DFT results

[r²SCAN] NaSrNiGe (No. 63): mean atomic volume = 29.1 Å³/atom
[HSE] K₂Ti₂O₅ (No. 12): mean atomic volume = 15.7 Å³/atom
[r²SCAN+rVV10] SrAg₂As₂ (No. 139): mean atomic volume = 21.9 Å³/atom
[r²SCAN] HP-LaPtSn: mean atomic volume = 23.9 Å³/atom; vs measured: LaPtSn (Pnma): volume = 23.63 Å³/atom (diffraction)
[r²SCAN+D4] HfSbTe (No. 129): mean atomic volume = 24.9 Å³/atom
[r²SCAN+rVV10] LiMnSb (No. 216): mean atomic volume = 22.1 Å³/atom
[r²SCAN] cubic sodium tungsten bronze Na₃W₄O₁₂ (No. 204): mean atomic volume = 11.9 Å³/atom
[r²SCAN] HfRu3B (Pm-3m): mean atomic volume = 13.7 Å³/atom
[r²SCAN+rVV10] Tl3BiCu2Te4 (C2/m): mean atomic volume = 29.6 Å³/atom
[r²SCAN] La₄Lu (No. 87): mean atomic volume = 35.9 Å³/atom
[r²SCAN] BaZnPb (P63/mmc): mean atomic volume = 33.0 Å³/atom; vs measured: volume = 32.34 Å³/atom (diffraction)
[r²SCAN] Ba2WO5 (C2/m), no spin: mean atomic volume = 15.3 Å³/atom
[r²SCAN] KCaP (P4/nmm): mean atomic volume = 31.3 Å³/atom
[r²SCAN+U] NiO (Fm-3m): mean atomic volume = 9.2 Å³/atom; vs measured: volume = 9.08 Å³/atom (diffraction)
[r²SCAN] MgPtAl₂ (No. 225): mean atomic volume = 15.2 Å³/atom
[r²SCAN] Li2ZrF6 (P21/c): mean atomic volume = 10.6 Å³/atom; vs measured: volume = 10.71 Å³/atom (293 K, diffraction)